First-principles data

| compound | symmetry | case | functional | remark | result | experiment |
|---|---|---|---|---|---|---|
| HfAuCuIn | No. 216 | on the lattice of HfPdCuIn | r²SCAN | - | mean nearest-neighbour distance 2.795 angstrom; mean distance between the gold site and the 8 closest atoms 2.795 angstrom | - |
| CsRbLa2O4 | No. 187 | - | GGA-PBEsol | without LO-TO splitting | top zone-centre optical mode 425 1/cm | - |
| Au2Al2SeS3 | No. 6 | - | HSE06+D3 | - | average nearest-neighbor distance around S (CN = 3) 2.292 angstrom; average nearest-neighbor distance around Se (CN = 3) 2.419 angstrom | - |
| Mn2IrSn | F-43m | - | WC | not the ground state | net spin moment 1.82 Bohr magnetons per atom | Mn2IrSn (inverse tetragonal Heusler, I-4m2): saturation moment per atom = 0.375 μB (1.8 K, SQUID magnetometry) |
| CaMgTe2 | No. 115 | - | DD-r²SCANH | - | calculated energy gap 3.89 eV | - |
| Pd2Cd3 | No. 164 | - | HSE | - | formation energy per atom -0.43 eV per atom | - |
| CsRbLi4BiSb | No. 25 | at 8 GPa | MS2 | - | mean atomic volume 23.7 Å³/atom | - |
| Pd3Ni3GeSi2 | No. 174 | - | HSE | - | calculated energy gap 0.00 eV | - |